Calculated properties

* RhIn4 intermetallic (P4/mmm), (001) slab, 12.0-Å-thick slab: TASK (remark: doubtful) D(E) averaged from about 0.2 eV below to about 0.2 eV above E_F 0.396 states/eV per atom
* hafnium carbide Hf7C3 (R-3m), yttrium replacing hafnium (Y_{Hf}) (site 4 of 4), 1 out of 28: MS0 (remark: doubtful: it includes the strain energy of another functional's geometry) energy of substitution 1.0 eV
* rock-salt InSe (Fm-3m), Sc substituting for In, 3.7% Sc: TASK (remark: doubtful: the k-mesh, or the interpolation on it, may be too coarse) D(E) averaged from about 0.4 eV below to about 0.4 eV above E_F 0.329 states/eV per atom
* NiCu4 intermetallic, (110)-cut slab, ~8 Å thick ({210} of the parent cubic lattice), outermost Cu replaced by Co: r²SCAN E_vac − E_F 4.3 eV
* Ca2AlSi (Amm2), (010) surface, 6.6 Å film: HISS D(E) averaged from about 0.2 eV below to about 0.2 eV above E_F 0.401 states/eV per atom
* In2Al6AsSb7 (P3m1), Pb substituting for In (next to 3 As and 1 Sb), 1 in 6: M06-SX computed widest band gap in the vicinity of the Fermi level 0.514 eV, computed highest occupied to lowest unoccupied eigenvalue gap 0.000 eV
* Mg3PtPd2Zn3 intermetallic (P-62m), neutral magnesium monovacancy (V_{Mg}), 27 atoms per supercell, pure elements as reference: vdW-DF-cx (remark: doubtful: it includes the strain energy of another functional's geometry) defect formation energy 1.6 eV
* Y3Pt intermetallic (Pnma), (100) slab, 10.5-Å-thick slab: r²SCAN specific surface energy 1.2 J m-2
* gadolinium cobalt germanide GdCo2Ge2 (I4/mmm), neutral cobalt monovacancy (V_{Co}), supercell size: 30 atoms: r²SCAN (remark: doubtful) D(E) averaged from about 0.4 eV below to about 0.4 eV above E_F 0.502 states/eV per atom, DOS spin polarization near E_F 1.22 %, net spin magnetic moment per cell 0.728 Bohr magnetons, largest on-site spin moment 7.171 Bohr magnetons
* radium lanthanum osmium oxide Ra2LaOsO6 (Fm-3m), neutral copper in an interstitial position (Cu_{i}), supercell size: 30 atoms: HISS (remark: not the ground state; doubtful) computed widest band gap in the vicinity of the Fermi level 2.090 eV
* TaSe2H (R3m), isolated sheet, 1-layer: HSE06+D3 computed E_g (direct) 3.307 eV
* Ir2PdNi (R-3m): r²SCAN cell volume per atom 14 Å3/atom
* Sc2ZnAl3 intermetallic (P63/mmc): r2SCAN+rVV10 cell volume per atom 17 Å3/atom
* Fe4Pt5 intermetallic (I4/mmm): PBEsol+DMFT maximum PM-phase persistent d-shell moment 2.722 Bohr magnetons, largest instantaneous d-shell magnetic moment 2.909 Bohr magnetons
* La2Rh2Au intermetallic (P4/mbm): HSE06 (remark: doubtful: it includes the strain energy of another functional's geometry) E_f -0.9 eV atom⁻¹
* SrZrSe3 (strontium zirconium selenide) (Pnma): PET-OMAD-S (machine-learned potential) E_f -1.6 eV atom⁻¹
* Sc4SiAsS2 (P2/m), neutral arsenic-on-sulfur antisite defect (As_{S}) (site 2 of 2), 32 atoms per supercell, pure elements as reference: PET-OMat-S (machine-learned potential) defect formation energy 1.2 eV
* molybdenum platinum silicide MoPt2Si3 (Pmc21), cobalt replacing platinum (Co_{Pt}) (10-fold site), 1 out of 8: HISS D(E) averaged from about 0.4 eV below to about 0.4 eV above E_F 0.133 states/eV per atom
* In3PAs2 (Pm): r2SCAN+rVV10 computed widest band gap in the vicinity of the Fermi level 0.396 eV, computed highest occupied to lowest unoccupied eigenvalue gap 0.396 eV [measured: In3PAs2 (alloy, F-43m): band gap 0.7 eV (0 K, transmission edge and photoluminescence)]
* hafnium indium nitride Hf4InN (P2/m): r²SCAN E_f -0.7 eV atom⁻¹
* KBiSeTe (R3m), (11-20) slab, 8.7-Å-thick slab: HISS+SOC computed E_g (direct) 1.727 eV
* ZrNiGe (P4/nmm), (100) surface, 13.3 Å film: HSEsol computed E_gap 0.0 eV
* Mg3RhPt2 intermetallic (P-3m1), neutral platinum monovacancy (V_{Pt}) (site 2 of 3), 48 atoms per supercell, pure elements as reference: OFR2 (remark: doubtful: it includes the strain energy of another functional's geometry) defect formation energy 1.8 eV
* Cd3SSeTe (Pm), neutral selenium monovacancy (V_{Se}) (site 2 of 2), supercell size: 24 atoms: r2SCAN+rVV10 computed widest band gap in the vicinity of the Fermi level 1.153 eV, computed highest occupied to lowest unoccupied eigenvalue gap 1.153 eV